First-principles data

YSc₂In₃TeS₅ [Cm] was studied in HSE06, where its mean atomic volume equals 27 Å³/atom.
Ag₃SbO₄ [P4̄3n] (under uniaxial strain of +2% in the [110] direction) was studied in r²SCAN, where its mean atomic volume equals 15 Å³/atom.
Within PBEsol, K₂HgBr₃Cl [Cm] is found to have a mean atomic volume of 32 Å³/atom.
SrRhP [P6₃/mmc] was studied in vdW-DF3-opt2, where its mean atomic volume equals 21 Å³/atom.
Rb₂AgBr₃Cl [Amm2] was studied in MACE-MPA-0 (machine-learned potential), where its mean atomic volume equals 40 Å³/atom.
Within LDA, MgAg₂Sn [P4/mmm] is found to have a mean atomic volume of 18 Å³/atom.
In the lab, unstrained ZnSe (P63mc) shows a volume of 22.39 Å³/atom (diffraction). wurtzite zinc selenide [P6₃mc] (under biaxial strain of -1% in the (112̄0) plane) was studied in PBEsol, where its mean atomic volume equals 22 Å³/atom.
Within PET-OMAD-S (machine-learned potential), InCu₂Sn₄ [R3̄m] (under biaxial strain of +2% in the (112̄0) plane) is found to have a mean atomic volume of 23 Å³/atom.
Ga₂SeS [P2/m] was studied in LDA, where its mean atomic volume equals 22 Å³/atom.
SOF₂ (thionyl fluoride) [Pca2₁] was studied in rVV10, where its mean atomic volume equals 16 Å³/atom.
Within LDA, Ag₂CuTaTe₄ [P4̄2m] (under 1.5 GPa pressure) is found to have a mean atomic volume of 26 Å³/atom.
CdGaSbS [R3m] was studied in r²SCAN, where its mean atomic volume equals 27 Å³/atom.